Computed values

(001) RaBa3SrO(O2)4 surface (I4mm)
functional: HSE06, as a correction to r2SCAN
EA (HSE06): 1.79 eV

ZnO (zinc(II) oxide), (10-10) face
functional: HSE06, as a correction to r2SCAN
EA (HSE06): 4.48 eV
HSE06 ionization potential of the most stable surface: 7.01 eV
experimental value: electron affinity = 4.6 eV ((10-10) face), ionisation energy = 8 eV ((10-10) face)

(010) Sr2LaTaO6 surface (Pc)
functional: HSE06, as a correction to r2SCAN
EA (HSE06): 0.70 eV
IP (HSE06): 6.46 eV

(100) monoclinic lanthanum tantalate surface (P21/c)
functional: HSE06, as a correction to r2SCAN
EA (HSE06): 1.91 eV
IP (HSE06): 6.96 eV